Calculated properties

[r2SCAN] yttrium scandium tantalum oxide (Y3Sc3Ta2O14) (C2): ΔEf = -3.67 eV atom⁻¹
[r2SCAN] Rh7Zn (Fm-3m): ΔEf = -0.09 eV atom⁻¹
[SevenNet-l3i5 (machine-learned potential)] CoNi2Ge (P4/mmm): ΔEf = -0.23 eV atom⁻¹
[r2SCAN] hafnium thallium nitride (Hf5Tl2N3) (R-3m): ΔEf = -1.22 eV atom⁻¹
[vdW-DF3-opt1] PbSnSTe (P2/m) (remark: doubtful: it includes the strain energy of another functional's geometry): ΔEf = -0.45 eV atom⁻¹
[SevenNet-l3i5 (machine-learned potential)] Cu2ScInO4 (R-3m): ΔEf = -1.76 eV atom⁻¹
[rev-vdW-DF2] WMo3S4Se2Te2 (P3m1): ΔEf = -0.68 eV atom⁻¹
[r2SCAN] CsNaTlPO4 (I-4): ΔEf = -2.11 eV atom⁻¹
[WC] lithium silver carbide (LiAgC2) (P-6m2): ΔEf = 0.43 eV atom⁻¹
[r2SCAN] Fe2Co3Ga (C2/m) (remark: doubtful: it includes the strain energy of another functional's geometry): ΔEf = -0.13 eV atom⁻¹
[BLYP] tantalum osmium phosphide (TaOsP) (Pnma) (remark: doubtful: it includes the strain energy of another functional's geometry): ΔEf = -0.34 eV atom⁻¹
[r2SCAN] Bi2SeO6 (Cmce): ΔEf = -0.98 eV atom⁻¹
[HSE06] lanthanum lutetium nitride (LaLuN2) (P4/mmm) (remark: doubtful: it includes the strain energy of another functional's geometry): ΔEf = -1.52 eV atom⁻¹
[PET-MAD-S 1.6 (machine-learned potential)] CsPo (P6_3/mmc): ΔEf = -0.96 eV atom⁻¹
[WC] Y2InGa2N5 (I4mm) (remark: doubtful: it includes the strain energy of another functional's geometry): ΔEf = -0.71 eV atom⁻¹
[HSE06] Cu3SbS4 (Amm2), Imm2 order (remark: doubtful: it includes the strain energy of another functional's geometry): ΔEf = -0.18 eV atom⁻¹; vs lab value: Cu3SbS4 (I-42m): formation enthalpy -248 kJ/mol (powder, 298 K, EMF)
[r²SCAN+SOC] La4Al3 intermetallic (R-3): ΔEf = -0.32 eV atom⁻¹
[SevenNet-l3i5 (machine-learned potential)] lanthanum lutetium aluminum oxide (LaLuAl2O6) (P4/mmm): ΔEf = -3.22 eV atom⁻¹
[r2SCAN] Sr2Ir2Al7Cd intermetallic (P2/m): ΔEf = -0.52 eV atom⁻¹
[PBEsol] In2Al2AsSb3 (Fmm2): ΔEf = -0.13 eV atom⁻¹
[PET-OMat-S (machine-learned potential)] MnPd9Au2 intermetallic (P4/mmm): ΔEf = -0.13 eV atom⁻¹
[AM05] Ti2FeIr2CuGa2 (P-4m2) (remark: doubtful: it includes the strain energy of another functional's geometry): ΔEf = -0.56 eV atom⁻¹
[HSE06] MgZn3S3Te (P3m1) (remark: doubtful: it includes the strain energy of another functional's geometry): ΔEf = -0.95 eV atom⁻¹
[PBEsol] V2Mn3Al intermetallic (P4/mmm): ΔEf = -0.30 eV atom⁻¹
[r2SCAN] Hf3ZrSb2As2 (P-3m1), P-3m1 site ordering, fraction of unlike pairs = 20%: ΔEf = -0.98 eV atom⁻¹
[PBEsol] MnFePd2Ni4 intermetallic (P4/mmm): ΔEf = -0.08 eV atom⁻¹
[HSE06] Zr3Cu4SiGe (P-6) (remark: doubtful: it includes the strain energy of another functional's geometry): ΔEf = -0.55 eV atom⁻¹
[r²SCAN+SOC] copper titanium nitride (Cu2TiN2) (P-3m1): ΔEf = -0.47 eV atom⁻¹
[vdW-DF-cx] zirconium titanium tungsten carbide (ZrTi2WC4) (C2/m) (remark: doubtful: it includes the strain energy of another functional's geometry): ΔEf = -0.73 eV atom⁻¹
[RPA@r²SCAN] SbS2H (R3m): ΔEf = 0.44 eV atom⁻¹
[WC] potassium lutetium iron chloride (KLuFeCl6) (P312) (remark: doubtful: it includes the strain energy of another functional's geometry): ΔEf = -1.91 eV atom⁻¹
[rVV10] GaSeS (P-1): ΔEf = -0.50 eV atom⁻¹